rhombohedral As3P (No. 166), Bi at the P position (Bi_{P}), sublattice concentration 1/8
functional: PBE0
remark: doubtful
calculated largest spacing between adjacent energy levels near the Fermi level: 0.407 eV
calculated highest occupied to lowest unoccupied eigenvalue gap: 0.407 eV

HfSSe (P3m1), sheet, 5 layers
functional: PET-OMAD-S+D3(BJ) (machine-learned potential)
cleavage energy E_cl: 0.72 J m-2

monoclinic BaSr3O2I4 (No. 8)
functional: MACE-MPA-0 (machine-learned potential)
formation enthalpy: -2.32 eV atom⁻¹

trigonal AlBN2 (No. 156)
functional: PET-OMAD-S+D3(BJ) (machine-learned potential)
mean atomic volume: 8.1 Å^3/atom

tetragonal SrPbTi2O6 (No. 99)
functional: MACE-MPA-0+D3(BJ) (machine-learned potential)
formation enthalpy: -2.95 eV atom⁻¹

Al2PAs (R3m), (11-20) surface, 3.9 Å film
functional: PBEsol
surface energy per unit area: 0.73 J m-2

(0001)-oriented hexagonal close-packed ruthenium surface, film 8.5 angstroms in thickness
functional: PBE+SOC
calculated energy band gap: 0.00 eV
observed: bulk Ru (hexagonal, P63/mmc): band gap = 0 eV (a metal, no gap)

CaMg2Sb2 (P-3m1), (0001) surface, 15.2 Å film
functional: PET-MAD-S 1.6 (machine-learned potential)
surface energy per unit area: 0.60 J m-2

(100)-oriented tetragonal HgIn2 surface (No. 139), film 8.6 angstroms in thickness
functional: PBE
work function φ: 3.64 eV

diamond cubic Si (Fd-3m)
functional: WC
mean atomic volume: 20.4 Å^3/atom
observed: volume = 20.02 Å³/atom (300 K, diffraction)

tetragonal cesium lead bromide (No. 140)
functional: LDA
cell length a: 7.931 Å
c: 11.76 Å

BiSbSeTe2, neutral Sb monovacancy (V_{Sb}) (next to 2 Se and 4 Te) in a sheet, 20-atom host supercell
functional: PBE
remark: doubtful: the moment doesn't fit the electron count, so bands are partly filled on this k-mesh
calculated largest spacing between adjacent energy levels near the Fermi level: 0.589 eV
calculated highest occupied to lowest unoccupied eigenvalue gap: 0.000 eV